* Y4SiGeS2 (I-4m2), As substituting for Ge, 1 in 4: r2SCAN+SOC N(E) within ~0.4 eV of EF 0.155 states/eV per atom
* Hf2TaIr (No. 123), Ni substituting for Ir, 1 out of 8: DFT (PBEsol) substitution energy 0.9 eV
* CaCo3V4O12 (No. 204): r2SCAN meta-GGA a 7.313 Å; vs expt.: a = 7.343 Å
* La3BiIn4O12 (No. 6): r2SCAN meta-GGA electron band mass 1.10 m_e
* brookite TiO2 (Pbca), (010) surface, 4.6 Å film: r2SCAN meta-GGA E_surf 0.9 J/m²; vs expt.: TiO2 (brookite, Pbca): mean surface energy = 1 J/m² (calorimetry)
* HfTeSe4 (No. 12), atomically thin sheet, 1 layer thick: r2SCAN meta-GGA (remark: doubtful) electron band mass 0.17 m_e
* HfTe5 (No. 63), W substituting for Hf, 1 out of 6: MACE-MPA-0 (machine-learned potential) (remark: doubtful: it includes the strain energy of another functional's geometry) substitution energy 3.2 eV
* Ta8Nb2C5 (No. 2), Hf substituting for Ta (site 1 of 4), 1 out of 16: HSE06 hybrid DFT N(E) within ~0.4 eV of EF 0.192 states/eV per atom
* Au4Cu3In (No. 12), neutral Cu on the In site, simulation box of 32 atoms: HSE06 hybrid DFT N(E) within ~0.4 eV of EF 0.258 states/eV per atom
* Nb3SiN (No. 63), (110) facet, film 9.4 angstroms in thickness: optB88-vdW work function 4.0 eV
* LaAuInGa2, (100) thin film, thickness ≈ 9 Å, indexed as {100} in the underlying tetragonal cell, Al substituted for the outermost Ga: r2SCAN meta-GGA calculated bandgap 0.0 eV
* Mg2Cd4SeS4Te (No. 8): PET-OMAD-S (machine-learned potential) VRH shear modulus G 15.03 GPa, Young's modulus E in the Hill approximation 41.16 GPa, highest Γ-point phonon frequency of the simulation cell 350.7 1/cm, enthalpy of mixing ΔH_mix from the Cm end members Mg2Cd4Se5Te and Mg2Cd4S5Te 0.893 meV per atom, νH 0.369, longitudinal wave velocity of the polycrystalline aggregate 4.044 km/s
* 2H-WSe2, Pt substituting for W, dopant: Pt, 25%: r2SCAN+rVV10 a 3.339 Å, lattice parameter c 13.12 Å, average distance from the dopant site to its 6 nearest neighbors 2.537 Å, change in average atomic volume 1.645 %
* Pt2TeSe (No. 187): r2SCAN meta-GGA N(E) within ~0.4 eV of EF 0.540 states/eV per atom, enthalpy of mixing ΔH_mix from the P63/mmc end members PtTe and PtSe -2.272 meV per atom
* Sc2Fe3Al (P63/mmc), (10-10) surface, 12.9 Å film: r2SCAN meta-GGA (remark: doubtful) E_surf 1.8 J/m²
* Cu3NiTe4 (No. 215), I substituting for Te, 1 out of 16: DFT (PBEsol) a 5.648 Å, average distance from the dopant site to its 4 nearest neighbors 2.616 Å, change in average atomic volume 0.756 %
* wurtzite-stannite Cu2ZnGeS4 (No. 31): HSE06 hybrid DFT density 4.316 g/cm³, average distance from each atom to its closest neighbor 2.264 Å, a 7.454 Å, b-axis length 6.544 Å, lattice parameter c 6.205 Å, average distance between Ge and its 4 nearest neighbours 2.234 Å; vs expt.: density = 4.346 g/cm³ (wurtz-stannite, 300 K, X-ray), a = 7.509, b = 6.479, c = 6.192 Å (powder, on the paper's own axes)
* In5Ga3Se5S3 (No. 156): r2SCAN meta-GGA calculated largest energy gap near the Fermi level 0.972 eV, calculated E_LUMO − E_HOMO 0.972 eV
* PtPdTe2Se2 (No. 7), (010) facet, film 19.6 angstroms in thickness: HISS+SOC (remark: doubtful: it includes the strain energy of another functional's geometry) E_surf 0.1 J/m²
* wurtzite ZnO (P63mc): TASK reflectance at 589 nm 10.87 %, real refractive index (589 nm) 1.984, absorption index k at 589 nm 0.011, real refractive index (193 nm) 1.871, absorption index k at 193 nm 0.284; vs expt.: refractive index = 2.029 (wurtzite, one of two listed values)
* Nb2NiGe2 (C2/m), (100) surface, 8.6 Å film: HSE06 hybrid DFT work function 4.3 eV
* Ta2Ti3WMo10 (No. 47): MS1 N(E) within ~0.4 eV of EF 0.814 states/eV per atom
* FeCuO3 (No. 148), (0001) facet, film 9.1 angstroms in thickness: r2SCAN+rVV10 (remark: not the ground state) magnetic moment 0.6 μ_B/atom
* Mn2Ag2AlS6 (C2/m), (010) surface, 5.1 Å film: DFT-LDA magnetic moment 0.6 μ_B/atom